Mo3PdSe8 (space group R-3) | r²SCAN+SOC | electronic density of states near the Fermi level (within about 0.4 eV) 0.304 states/eV per atom | maximum local spin moment 1.744 Bohr magnetons | maximum absolute m_orb over all atomic sites 0.062 Bohr magnetons
rubidium hexachlorotellurate(101) (space group I4/m), 17.7 Å slab | WC | computed energy band gap 2.77 eV; vs experimental value: bulk Rb2TeCl6 (Fm-3m): optical gap = 2.38 eV (300 K, diffuse reflectance)
ZrTa2MoS8 (space group Pmm2) | r²SCAN+D3(BJ) | electron spin polarization in an energy window around E_F 17.55 % | G_Hill 28.42 GPa | aggregate Young's modulus Y (VRH) 72.19 GPa | maximum local spin moment 0.336 Bohr magnetons | polycrystalline Poisson's ratio ν (Hill average) 0.270
CaRhSn2 (space group P21/m) | PET-OMat-S (machine-learned potential) | volume per atom 22.9 Å^3/atom
Lu5Ir2(001) (space group C2/c), 7.0 Å slab | DFT (PBEsol) | surface formation energy 1.41 J m⁻²
NbPd14Zn (space group P4/mmm) | HSE06 hybrid DFT (remark: doubtful: the average over energy may be far from the value at the Fermi level itself, and can even change the other way) | electronic density of states near the Fermi level (within about 0.4 eV) 0.605 states/eV per atom
AgNiO2 (space group C2/m), (100) surface, 10.4 Å film | r2SCAN meta-GGA | nearest-neighbor distance averaged over all atoms 1.911 Å | extent of the slab's atomic coordinates along the surface normal 9.202 Å | minimum atomic pair distance r_min 1.836 Å
La2Pt3AuAl4 (space group P-4m2), neutral vacancy on the gold sublattice (V_Au), 40 atoms/cell | r2SCAN meta-GGA | average nearest-neighbor outward relaxation at the defect site -0.189 Å | maximum change in position of a host atom 0.211 Å
Ti2NbSn (space group P42/mmc), arsenic at the tin position (As_Sn), 1 in every 8 substituted | r2SCAN meta-GGA | lattice parameter a 5.253 Å | cell parameter along the c axis 5.190 Å | mean dopant–neighbour distance over the 12 closest atoms 2.822 Å | relative change in volume per atom -1.324 %
PtNi5Al6 (space group Pmmm), neutral vacancy on the aluminum sublattice (V_Al) (next to 6 Al and 8 Ni), 24 atoms/cell | HSE06 hybrid DFT | electronic density of states near the Fermi level (within about 0.4 eV) 0.352 states/eV per atom
LaSnSe(100) (space group I4/mmm), 4.2 Å slab | r²SCAN+SOC | electronic density of states near the Fermi level (within about 0.2 eV) 0.670 states/eV per atom
ZrPdAg(11-20) (space group P63/mmc), 4.7 Å slab | HSE06 hybrid DFT (remark: doubtful: it includes the strain energy of another functional's geometry) | surface formation energy 1.27 J m⁻²
CuZnTe2(11-20) (space group P3m1), 8.3 Å slab | HSE06 hybrid DFT | computed energy band gap 0.00 eV
Sn8Ge2S9Se (space group P1), neutral tin on the sulfur site (Sn_S) (site 5 of 9), relative to the pure elements, supercell of 40 atoms | MS-B86bl (remark: doubtful: it includes the strain energy of another functional's geometry) | defect formation enthalpy ΔH_f 1.81 eV
magnesium orthovanadate (space group Cmce), titanium at the vanadium position (Ti_V), 1 in every 4 substituted | DFT (PBEsol) | total magnetic moment per cell 1 Bohr magnetons | maximum local spin moment 0.246 Bohr magnetons
Ca8As5S (space group I-4), Sb substituting for As (site 2 of 2), 1 in 10 | PBEsol+D3(BJ) | electronic density of states near the Fermi level (within about 0.4 eV) 0.456 states/eV per atom